Computed values

Au₄MnY [P4/mmm]
functional: GGA-PBEsol
bulk modulus B: 128 GPa

AgCaCuY [F4̄3m]
functional: HSE12
electronic DOS in a window of about ±0.4 eV centered on the Fermi energy: 0.574 states/eV per atom

AgLa₄Zn₃ [P4/mmm]
functional: WC
electronic DOS in a window of about ±0.4 eV centered on the Fermi energy: 0.974 states/eV per atom

KCuBi2S4 [P21], Cd substituting for Cu, 1 in 4
functional: r²SCAN+D4
calculated widest gap in the density of states around E_F: 0.738 eV
calculated E_LUMO − E_HOMO: 0.000 eV

BiNbZr₂ [P4/mmm]
functional: HSE03
calculated E_gap: 0.00 eV

GeHoTi [P4/nmm]
functional: GGA-PBEsol
volume: 20.4 Å³/atom
measured: volume 20.34 Å³/atom (diffraction)

Al₅Co₄V [P4/mmm], (110) facet, 5.9 Å film
functional: r2SCAN meta-GGA
remark: doubtful
workfunction: 4.73 eV

MoNb₃ [P4/mmm]
functional: r2SCAN meta-GGA
volume: 17.3 Å³/atom

CuNi₂Ti [P4/mmm], (110) facet, 10.7 Å film
functional: HSE12
calculated E_gap: 0.00 eV

AuCu3-type uranium trialuminide
functional: PET-OMat-S (machine-learned potential)
remark: not the ground state
volume: 19.4 Å³/atom
measured: volume 19.23 Å³/atom (diffraction)

Hg₂S₃TeZn₂ [Pm], antimony replacing tellurium (Sb(Te)) (next to 3 Hg and 1 Zn), 1 in 4
functional: GGA-PBEsol
remark: doubtful
total spin moment m_s of the cell: 0.182 μB
maximum site-projected spin moment: 0.033 μB

Al₃CuRu [I4mm], nickel replacing ruthenium (Ni(Ru)), 1 in 5
functional: OFR2
remark: doubtful: it includes the strain energy of another functional's geometry
substitutional energy: 0.90 eV